Computed values

Calculations on the (11-23) face of Al<sub>6</sub>MoO<sub>12</sub> (space group R-3) with r2SCAN meta-GGA yield a surface formation energy of 1.77 J m-2.

With r²SCAN+U, we obtain for Ge<sub>2</sub>NiO<sub>7</sub>Sn (space group P1) a bulk modulus of 113 GPa.

Calculations on ThCr2Si2-type Ir<sub>2</sub>PrSi<sub>2</sub> with r2SCAN meta-GGA (remark: 4f moments left out) yield a net spin moment of 0.00 μ_B/atom.

With r²SCAN+rVV10, we obtain for AlTe (space group R3m) an average volume per atom of 31.4 Å^3/atom.

With HSE06 hybrid DFT, we obtain for GeMgO<sub>6</sub>Te (space group P4<sub>2</sub>nm) a calculated minimum direct band gap of 3.10 eV and a calculated energy gap including spin-orbit interaction of 3.11 eV.

Calculations on AlSi<sub>5</sub>Y<sub>3</sub> (space group P-62m) with DFT (PBEsol) yield an average volume per atom of 18.9 Å^3/atom.

Calculations on Tl5VO5 (space group P1) with r²SCAN+rVV10 yield a shear modulus of 11 GPa and a Young's modulus E of 30 GPa.

With r2SCAN meta-GGA, we obtain for ThRu4Sb12 (space group Im-3) a calculated minimum direct band gap of 0.81 eV.

Calculations on BLi<sub>6</sub>O<sub>8</sub>P<sub>3</sub> (space group Pm) with HSE06 hybrid DFT yield a calculated minimum direct band gap of 1.58 eV.

With r2SCAN meta-GGA, we obtain for O<sub>9</sub>Y<sub>2</sub>Zr<sub>3</sub> (space group P-1) (remark: without LO-TO splitting) a highest Γ-point phonon frequency of 825 cm⁻¹.

Calculations on TmLuO3 (space group R-3) with HSE06+D3 (remark: 4f moments left out) yield a net spin moment of 0.00 μ_B/atom.

With r²SCAN+rVV10, we obtain for GaLiTe<sub>2</sub> (space group Pna2<sub>1</sub>) a shear modulus of 14 GPa and a Young's modulus E of 37 GPa.

With DFT (PBEsol), we obtain for BeIr<sub>2</sub>Ru<sub>2</sub>Si<sub>2</sub> (space group Pnma) a crystal density of 12.60 g/cm³, an energy relative to competing phases of 31 meV atom⁻¹ and a DOS(E<sub>F</sub>) of 0.38 per eV per atom.

With r2SCAN meta-GGA, we obtain for Nb3C4 (space group Pm-3m) a net spin moment of 0.00 μ_B/atom.

Calculations on NbReS4 (space group Pmma) (temperature: 300) with r²SCAN+rVV10 yield a κ<sub>L</sub> along the highest-κ direction at 300 K (r2SCAN, BTE) of 92.69 W m⁻¹ K⁻¹, a lattice contribution to the thermal conductivity at 300 K (directional average, single isotope per element, r2SCAN + BTE) of 56.57 W m⁻¹ K⁻¹, a 4ph scattering rate Γ<sub>4ph</sub> normalised by the total rate for heat-carrying modes at 300 K (BTE with r2SCAN force constants) of 3.0 %, a cutoff MFP giving half of the total lattice thermal conductivity at 300 K by the BTE with the r2SCAN meta-GGA of 172.8 nm, a lattice thermal conductivity κ<sub>a</sub> at 300 K from r2SCAN BTE calculations of 3.13 W m⁻¹ K⁻¹ and a lattice thermal conductivity along the b axis at 300 K (BTE, r2SCAN) of 92.69 W m⁻¹ K⁻¹.

With r2SCAN meta-GGA, we obtain for Th5Pb3B (space group P63/mcm) an average volume per atom of 29.1 Å^3/atom.

Calculations on MgCdSn2P4 (space group I-4) (wavelength: 470, thickness: 500, diameter: 20, bias: 1.2, gap: HSE06, bands: semilocal) with a photodiode's simulation (drift-diffusion, with HSE06's gap and AMSET on r²SCAN's bands) yield a quantum efficiency under 470 nm illumination of 100 % and a photocurrent density at saturation of 9762.3 A/cm².

Calculations on I<sub>3</sub>Zn (space group C2) with r²SCANh yield a calculated minimum direct band gap of 2.87 eV, a calculated energy gap including spin-orbit interaction of 2.60 eV, a crystal density of 4.34 g/cm³ and an energy relative to competing phases of 6 meV atom⁻¹.

With r²SCAN+U, we obtain for K<sub>16</sub>Na<sub>2</sub>Ni<sub>9</sub>O<sub>18</sub> (space group I4/mmm) a shear modulus of 17 GPa and a Young's modulus E of 43 GPa.

With r²SCAN+U, we obtain for Ni<sub>2</sub>O<sub>4</sub>Si spinel (temperature: 300, grain: 20) a four-phonon contribution to the total scattering rate of heat-carrying phonons at 300 K (BTE, r2SCAN+U) of 2.8 % and a phonon mean free path at 50% cumulative lattice thermal conductivity at 300 K (BTE, r2SCAN+U) of 122.2 nm.

With r2SCAN meta-GGA, we obtain for ErNi6Si4 (space group P-6m2) a r2SCAN plasma frequency of 3.49 eV, an electrical resistivity of a square nanowire 8 nm wide at 300 K (r2SCAN) of 25.9 μΩ·cm, an electrical resistivity due to phonon scattering at 77 K, calculated with Ziman's formula and the r2SCAN functional of 3.01 μΩ·cm, a Drude relaxation time at 300 K (r2SCAN) of 16.1 fs, a phonon-limited TCR at 300 K of 0.389 % per K and a ρ<sub>max</sub>/ρ<sub>min</sub> over crystal directions in r2SCAN of 1.78.

With r²SCAN+rVV10 with independent particles and HSE06's gap, we obtain for Ba<sub>16</sub>GeO<sub>17</sub> (space group P2<sub>1</sub>/m) (gap: HSE06, wavelength: 589, thickness: 500) a polarization anisotropy of the absorption onset of 1.55 eV, an absorption coefficient at 589 nm of 2.20 per μm, a maximum theoretical power conversion efficiency (PCE) of a solar absorber layer 500 nm thick of 25.3 % and a high-frequency dielectric constant ε<sub>∞</sub> in the independent-particle approximation of 4.00.

Calculations on AlN<sub>2</sub>Zr<sub>3</sub> (space group P6<sub>3</sub>/mmc) with r2SCAN meta-GGA yield a calculated band gap of 0.00 eV.

With G₀W₀@r²SCAN, we obtain for Ca2In (space group Pnma) an excited-electron lifetime at 2 eV from one-shot GW of 5.4 fs, a G₀W₀ IMFP for 2 eV electrons of 1.0 nm, a G₀W₀ IMFP for 5 eV electrons of 0.2 nm, an inelastic lifetime τ of 2 eV holes in the G0W0 approximation of 1.5 fs and a hole IMFP at 2 eV (G0W0) of 0.6 nm.

Calculations on BiInO<sub>3</sub> (space group Pna2<sub>1</sub>) with HSEsol yield an average volume per atom of 13.7 Å^3/atom. Experiment gives it a volume of 13.99 Å³/atom (diffraction).

With r2SCAN meta-GGA, we obtain for Nb<sub>9</sub>V (space group R-3m) an average volume per atom of 17.7 Å^3/atom.

With r2SCAN meta-GGA, we obtain for AtBaSi (space group I-4) an optical dielectric constant calculated with r2SCAN of 5.03.

With r2SCAN meta-GGA, we obtain for LiZnTiVN4 (space group I-4) a formation energy per atom of -1.03 eV per atom.

Calculations on Ca<sub>2</sub>IrLaSr (space group C2/m) with r2SCAN meta-GGA yield an average volume per atom of 36.7 Å^3/atom.

Calculations on ordered Na<sub>0.25</sub>Li<sub>0.75</sub>Mg<sub>0.5</sub>Cd<sub>0.5</sub>Bi (space group P-42m) with r²SCAN+rVV10 yield a crystal density of 5.95 g/cm³, an energy relative to competing phases of 24 meV atom⁻¹ and an atomisation energy per atom of 2.27 eV per atom.

Calculations on Sn2SbTe2 (space group Pmn21) with r²SCAN+rVV10 yield a net spin moment of 0.00 μ_B/atom.

With perturbation theory (r²SCAN), we obtain for ordered In<sub>0.25</sub>Al<sub>0.75</sub>Sb (space group P-43m) a clamped-ion permittivity ε<sub>∞</sub> used for AMSET transport calculations of 11.0.